DFT results

[CHGNet 0.3.0 (machine-learned potential)] rock-salt NbC in Fm-3m: atomic volume = 11.4 Å³/atom [expt.: volume = 11.16 Å³/atom (diffraction)]
[GGA-PBEsol] potassium chromite in C2/m, +2% biaxial strain in the (100) plane: atomic volume = 12.0 Å³/atom [expt.: unstrained KCrO2 (R-3m): volume = 11.97 Å³/atom (diffraction)]
[DFT-LDA] Mn2CoNi in P4/mmm: atomic volume = 11.0 Å³/atom
[PET-OMat-S (machine-learned potential)] WSi in P-6m2: atomic volume = 14.9 Å³/atom
[rev-vdW-DF2] magnesium germanium nitride in P-6m2: atomic volume = 14.9 Å³/atom
[SevenNet-l3i5 (machine-learned potential)] sodium disulfide in P6_3/mmc: atomic volume = 28.6 Å³/atom [expt.: NaS (R-3m): volume = 26.23 Å³/atom (diffraction)]
[GGA-PBEsol] MgZn3O4 in P3m1, -1.2% biaxial strain in the (0001) plane: atomic volume = 11.7 Å³/atom
[EAM (force field)] Fe6PtNi in P4/mmm (remark: doubtful: it relaxed to a cell whose proportions differ from the given one's by over 8%): atomic volume = 11.5 Å³/atom
[PET-OMat-S (machine-learned potential)] alpha-vanadium(V) oxide (remark: doubtful: it relaxed to a cell whose proportions differ from the given one's by over 8%): atomic volume = 14.2 Å³/atom [expt.: volume = 12.65 Å³/atom (diffraction)]
[DFT-LDA] Pb5Sn2S5Se2 in R3m, +1.5% biaxial strain in the (10-10) plane: atomic volume = 25.2 Å³/atom
[PET-OMat-S (machine-learned potential)] Nb2CrB2 in P4/mbm: atomic volume = 11.6 Å³/atom
[GGA-PBEsol] cadmium zirconate in R3c, +1% biaxial strain in the (10-10) plane: atomic volume = 13.0 Å³/atom
[GGA-PBEsol] MnZnAl4Te8 in C2, +0.5% biaxial strain in the (001) plane: atomic volume = 30.2 Å³/atom
[r²SCAN] Zn3Te2S in Cmc21: atomic volume = 25.3 Å³/atom
[GGA-PBEsol] K3MoBr6 in Fm-3m: atomic volume = 34.8 Å³/atom
[GGA-PBEsol] Hg6SeS2Te3 in P31m, -2.25% biaxial strain in the (10-10) plane: atomic volume = 29.9 Å³/atom
[optB86b-vdW] TiTaNb2N4 in P4/mmm: atomic volume = 10.5 Å³/atom
[GGA-PBEsol] titanium orthosilicate in C2: atomic volume = 18.7 Å³/atom
[GGA-PBEsol] cubic double perovskite Ba2BiTaO6, -0.5% biaxial strain in the (110) plane: atomic volume = 15.8 Å³/atom
[GGA-PBEsol] CrTiTaN3 in P-3m1: atomic volume = 9.5 Å³/atom
[LAK] Ti2MoN3 in I4/mmm: atomic volume = 10.0 Å³/atom
[MACE-MPA-0 (machine-learned potential)] Hf3Co3Ge2Si in P-6: atomic volume = 15.0 Å³/atom
[GGA-PBEsol] Pb2TiSnO6 in P4/mmm: atomic volume = 12.8 Å³/atom
[GGA-PBEsol] In3Ga2Sb5 in R3m, +0.75% biaxial strain in the (0001) plane: atomic volume = 32.6 Å³/atom